Simulation summary

With HSE06, we obtain for lithium cobalt dioxide in C2 a calculated lowest direct bandgap of 1.70 eV.

Calculations on Ag<sub>3</sub>PS<sub>4</sub> in #31 with r²SCAN yield a formation enthalpy of -0.3 eV/atom.

With r²SCAN+rVV10, we obtain for C<sub>2</sub>KO<sub>6</sub>Sc in #148 a V/N of 12 Å^3/atom.

Calculations on B<sub>4</sub>BaRh<sub>6</sub> in #191 with r²SCAN yield a net spin moment of 0.0 Bohr magnetons per atom.

Calculations on As<sub>2</sub>Pd<sub>3</sub>Rb in #12 with r²SCAN yield a net spin moment of 0.0 Bohr magnetons per atom.

With HSE06, we obtain for CsF6HgSc in Pmmm a calculated band gap of 4.0 eV.

With r²SCAN, we obtain for KNbSe3 in Pna21 a theoretical density of 4.32 g/cm³, an energy relative to the most stable decomposition products of 22 meV per atom and an E<sub>coh</sub> per atom of 4.07 eV/atom.

With PBE, we obtain for CsNbI3 in P63/mmc a V/N of 41 Å^3/atom.

With r²SCAN, we obtain for Ba4Nb2O9 in Cm a theoretical density of 5.61 g/cm³ and an E<sub>coh</sub> per atom of 6.24 eV/atom.

In the lab, BLiO4Si (I-4) shows a volume of 9.29 Å³/atom (diffraction). Calculations on BLiO<sub>4</sub>Si in #1 with r²SCAN yield a V/N of 9 Å^3/atom.

Calculations on BBe<sub>3</sub>O<sub>6</sub>Sc in #146 with r²SCAN yield an elastic shear modulus of 91.6 GPa and a modulus of elasticity of 229 GPa.

With r²SCAN, we obtain for Cl<sub>6</sub>Na<sub>3</sub>Ti in #14 a formation enthalpy of -2.0 eV/atom.